First-principles data

formula; symmetry; system; experiment; method; remark; volume [Å3/atom]
NaCuBi2O2S2; P-4m2; -; -; DFT-LDA; -; 16.5
AuPd4; I4/mmm; -; -; DFT (r2SCAN); -; 15.4
TiAlCu3; R3m; R3m atomic arrangement with 50% mixed pairs; -; DFT (r2SCAN); -; 13.5
Cu2CdSnO4; Imm2; -; -; SevenNet-0 (machine-learned potential); not the ground state; 16.0
GaAlSe2; P-6m2; -3% biaxial strain in the (0001) plane; -; r2SCAN+rVV10; -; 23.7
ScPt2Cu; P4/mmm; -; -; DFT (PBEsol); -; 14.8
Co4Al3Si; P4/mmm; at 10 GPa; -; DFT (r2SCAN); -; 10.6
Pt2NiAl3; P-4m2; -; -; PET-OMat-S (machine-learned potential); -; 16.8
ordered Ba0.75Sr0.25Mg; P4/mmm; -; -; PET-MAD-S 1.6 (machine-learned potential); -; 40.8
ordered Ta0.5Nb0.5W; Pmmm; -1.5% biaxial strain parallel to (001); -; SevenNet-0 (machine-learned potential); -; 16.9
Cu3Au-type PtNi3; -; +1% biaxial strain parallel to (111); -; MACE-MPA-0 (machine-learned potential); -; 12.4
RbAlS2; Ama2; -; -; hybrid DFT (HSE06); -; 32.4
Pb3Zn3SeTe5; P3m1; -; -; PET-MAD-S 1.6 (machine-learned potential); -; 35.3
C7H6N4S; P-1; -; volume 11.13 Å³/atom (100 K, diffraction); r2SCAN+D3(BJ); -; 10.6
MgIn2SiN4; I-42m; +2.4% biaxial strain parallel to (001); -; DFT (PBEsol); -; 13.1
CdMg4S2Se3; Imm2; -; -; hybrid DFT (HSE06); -; 25.4
R-Nb2O5; -; -1% biaxial strain parallel to (010); unstrained Nb2O5 (C2/m): volume 14.64 Å³/atom (diffraction); DFT (r2SCAN); -; 13.8
Ta2TiSi2C5; P3m1; P3m1 atomic arrangement with 20% mixed pairs; -; PET-OMAD-S (machine-learned potential); -; 12.3
Ti5TaSb2; P-4m2; -; -; MACE-MPA-0 (machine-learned potential); -; 17.6
AlGaO3; C2/c; -; -; DFT (r2SCAN); -; 9.8
Cs2CuAuI6; I4/mmm; -; -; DFT (r2SCAN); -; 41.3
HfFeMg4; F-43m; -; -; DFT (PBEsol); not the ground state; 19.4
CCl4; Cmc2_1; -; -; optB88-vdW; -; 22.1
Mn2B; I4/mcm; +3% biaxial strain parallel to (001); unstrained Mn2B (I4/mcm): volume 9.29 Å³/atom (diffraction); DFT (PBEsol); -; 8.8
LuZrInAl; P4mm; -; -; r2SCAN+SOC; -; 21.6
Ir4CuPt3; Fmm2; -; -; DFT (r2SCAN); -; 14.4
AgCd2AlSe4; Cm; -; -; DFT (PBEsol); -; 26.2
Co2Pd2Si; Cmmm; -; -; PET-OMat-S (machine-learned potential); -; 13.8
B2 IrAl; Pm-3m; -; -; MACE-MPA-0 (machine-learned potential); -; 13.6
Ba2Ni4Sn3Bi; P-4m2; -; -; DFT (r2SCAN); -; 22.6
Mo16AgAu; C2/m; -; -; EAM (force field); -; 15.9
NaBaLaBr6; P3; -1% biaxial strain parallel to (0001); -; PET-MAD-S 1.6 (machine-learned potential); -; 30.4